Calculated properties

rutile SnO2 (P42/mnm, tetragonal), +1.5% biaxial strain in (100), no Poisson relaxation by PET-MAD-S 1.6 (machine-learned potential) (remark: without LO-TO splitting) => highest zone-center phonon frequency 726 cm-1; vs lab value: unstrained SnO2 (rutile, P42/mnm): highest zone-centre phonon = 776 cm⁻¹ (single crystal, B2g, Raman)
Sr2CuO3 (Immm) by DFT (r2SCAN) (remark: without LO-TO splitting) => highest zone-center phonon frequency 523 cm-1
ordered Rb2Te0.5Se0.5 (P4/mmm, tetragonal) by r2SCAN+D4 (remark: without LO-TO splitting) => highest zone-center phonon frequency 98 cm-1
TaIr2B4 (Immm, orthorhombic) by PET-OMat-S (machine-learned potential) (remark: without LO-TO splitting) => highest zone-center phonon frequency 707 cm-1
LaLuSbTe (R3m) by hybrid DFT (HSE06) (remark: without LO-TO splitting) => highest zone-center phonon frequency 155 cm-1
Ba2ZnWO6 (Fm-3m, cubic) by PET-OMAD-S (machine-learned potential) (remark: without LO-TO splitting) => highest zone-center phonon frequency 803 cm-1; vs lab value: highest zone-centre phonon = 822 cm⁻¹ (powder, Raman)
CsCl-type RhIn by DFT-LDA (remark: without LO-TO splitting) => highest zone-center phonon frequency 181 cm-1
Y2PdAg (Fm-3m) by DFT (r2SCAN) (remark: without LO-TO splitting) => highest zone-center phonon frequency 164 cm-1